Calculations on trigonal lithium yttrium sulfide LiYS2 (space group P-3m1, No. 164) with r²SCAN yield a hole mass (harmonic mean over directions) of 0.581 m_e.
With GGA-PBEsol, we obtain for hexagonal SrIr3Ga2 intermetallic (space group P6/mmm, No. 191) a lowest optical phonon at the zone centre (negative if imaginary) of -88.92 cm⁻¹.
With PET-OMAD-S (machine-learned potential), we obtain for tetragonal Ag2CuSiTe4 (space group I-42m, No. 121) a volume of 28 Å³ per atom.
With r²SCAN, we obtain for tetragonal strontium calcium sulfide Sr4CaS5 (space group I4/mmm, No. 139) a volume of 27 Å³ per atom.
With HSE, we obtain for tetragonal iridium platinum germanide IrPtGe4 (space group P4/mmm, No. 123) an energy of formation of -0.4 eV per atom.
With GGA-PBEsol, we obtain for half-Heusler HfRhAs (space group F-43m, No. 216) a calculated smallest direct gap of 0.359 eV.
Calculations on AgInSe2 (space group R-3m) (+1.5% uniaxial strain along [1-100], other dimensions held) with GGA-PBEsol yield a calculated band gap of 0.0 eV. As measured, unstrained AgInSe2 (I-42d) has a band gap of 1.2 eV (powder, optical band gap).
With DD-PBE0, we obtain for monoclinic MgHgZnCdTe4 (space group Cm, No. 8) (-3% isotropic strain within the (010) plane) a calculated smallest direct gap of 1.292 eV.
With HSE, we obtain for trigonal indium aluminum phosphide In2AlP3 (space group P-3m1, No. 164) (-1% isotropic strain within the (0001) plane) a density of states within about 0.2 eV of the Fermi level of 0.394 states/eV per atom.
Calculations on cubic In7Al intermetallic (space group Fm-3m, No. 225) with LAK (remark: doubtful) yield a density of states within about 0.2 eV of the Fermi level of 0.460 states/eV per atom.
Calculations on cubic Mg2ScCu intermetallic (space group F-43m, No. 216) with HSE yield a volume of 19 Å³ per atom.
Calculations on trigonal magnesium cadmium mercury telluride Mg2CdHgTe4 (space group P3m1, No. 156) ((0001)-plane biaxial strain: +2%, cell clamped out of plane) with GGA-PBEsol yield a lowest optical phonon at the zone centre (negative if imaginary) of 22.27 cm⁻¹.
With GGA-PBEsol, we obtain for tetragonal La2Ru2GeSi (space group P4mm, No. 99) (pressurized to 4 GPa) (remark: without LO-TO splitting) a top optical phonon of 362 cm⁻¹.
Calculations on orthorhombic yttrium copper selenide YCuSe2 (space group Pnma, No. 62) with r²SCAN yield a volume of 23 Å³ per atom.
With GGA-PBEsol, we obtain for orthorhombic ZnSbS (space group Pmn21, No. 31) (cell parameters taken from CoSbS) a calculated band gap of 0.0 eV.
Calculations on trigonal cesium strontium indium bromide CsSrInBr6 (space group P312, No. 149) with PET-MAD-S 1.6 (machine-learned potential) yield a bulk modulus of 14 GPa.
Calculations on BaNiSn3 (space group I4mm) (+1% biaxial strain in the (001) plane) with HSE yield a lowest optical phonon at the zone centre (negative if imaginary) of 74.93 cm⁻¹.
With HSE, we obtain for monoclinic cesium aluminum selenide CsAlSe3 (space group Cc, No. 9) (+1.6% isotropic strain within the (001) plane) (remark: doubtful: two programs disagree under PBEsol) a volume of 36 Å³ per atom.
With GGA-PBEsol, we obtain for MnAg2AuS4 (space group I-42m) a density of 6.052 g/cm³, a mean distance to the nearest neighbour of 2.252 Å, a lattice constant a of 5.559 Å, a lattice constant c of 10.58 Å, a mean distance from Ag to its 4 nearest neighbours of 2.466 Å and a mean distance from Au to its 4 nearest neighbours of 2.448 Å.
With DFT-LDA, we obtain for tetragonal barium calcium telluride BaCa3Te4 (space group P4/mmm, No. 123) an energy of formation of -1.7 eV per atom.
With RS-DDH, we obtain for ZrRhBi (space group F-43m) (+2% biaxial strain in the (001) plane, other dimensions held) a calculated band gap of 1.1 eV.
With GGA-PBEsol, we obtain for triclinic cadmium magnesium zinc oxide Cd2MgZn3O6 (space group P1, No. 1) (remark: without LO-TO splitting) a top optical phonon of 539 cm⁻¹.
Calculations on MgAu5 (space group P-62m) with GGA-PBEsol yield an energy of formation of -0.3 eV per atom.
With r²SCAN, we obtain for rock-salt VN a calculated band gap of 0.0 eV. When it is measured, the band gap is 0 eV (NaCl type, a metal, no gap).
Calculations on monoclinic sodium strontium bromide Na2SrBr4 (space group C2/m, No. 12) with r²SCAN yield a volume of 33 Å³ per atom.
With HSE, we obtain for orthorhombic hafnium zirconium tantalum nitride Hf2ZrTaN4 (space group Pmm2, No. 25) (remark: doubtful: it includes the strain energy of another functional's geometry) an energy of formation of -1.6 eV per atom.
Calculations on ScSbSe (space group P4/nmm) with GGA-PBEsol yield a calculated band gap of 0.0 eV.
With HSE, we obtain for hexagonal zirconium tantalum niobium nitride ZrTaNb4N6 (space group P-6m2, No. 187) a volume of 11 Å³ per atom.
With r2SCAN+D3(BJ)-ATM, we obtain for hexagonal BiOF (space group P63mc, No. 186) (remark: without LO-TO splitting) a top optical phonon of 440 cm⁻¹.
With PET-OMat-S (machine-learned potential), we obtain for CdInAsTe (space group R3m) a bulk modulus of 40 GPa.
Calculations on Ba2Cu2Cd2S5 (space group C2/m) (+1% uniaxial strain along [001]) with r2SCAN+rVV10 yield a volume of 23 Å³ per atom.
With HISS, we obtain for orthorhombic TaW5 intermetallic (space group Cmmm, No. 65) (remark: without LO-TO splitting) a top optical phonon of 240 cm⁻¹.